Computed values

Calculations on hexagonal MnNiSb (space group P6_3/mmc) with r²SCAN yield a mean atomic volume of 15.5 Å³/atom. Measurements on MnNiSb (F-43m) find a volume of 17.23 Å³/atom (diffraction).

Calculations on rhombohedral SrNiTi2O6 (space group R3) with r2SCAN+U yield a mean atomic volume of 11.4 Å³/atom.